* FeMnB2 in Pmc2_1: PBE net spin moment 0.79 μB per atom [observed: FeMnB2 (alloy, Pnma): saturation moment per atom = 0.6816 μB (magnetometry)]
* MnFeNi in I4mm: PBE (remark: not the ground state; doubtful: the run may have ended in a false, metastable or unconverged electronic or spin state) net spin moment 1.28 μB per atom
* Co3Si2 in P-6m2: PBE net spin moment 0.27 μB per atom
* Sb2FeGaO6 in R3: r2SCAN (remark: not the ground state) net spin moment 0.50 μB per atom
* ZnMnS2 in P3m1: HSE06 net spin moment 1.25 μB per atom
* Y2MnNiO6 in P-6m2, (1,1) superlattice: r2SCAN net spin moment 0.39 μB per atom [observed: Y2MnNiO6 (P21/c): saturation moment per atom = 0.497 μB (polycrystal, 5 K, magnetization up to 5 T)]
* VAsBr, isolated sheet, bilayer, 0° twist, As atop Br: LDA net spin moment 0.17 μB per atom
* RuFe2 in Fmmm: PBEsol net spin moment 1.91 μB per atom
* C38-type manganese aluminum germanide: PBEsol net spin moment 0.59 μB per atom [observed: saturation moment per atom = 0.567 μB (Cu2Sb type)]
* NbCr2RuC2 in P4mm: PBEsol net spin moment 0.10 μB per atom
* GdLaO3 in P3m1: PBE0 net spin moment 1.40 μB per atom
* IrCo2Pt in C2/m: PBE net spin moment 1.08 μB per atom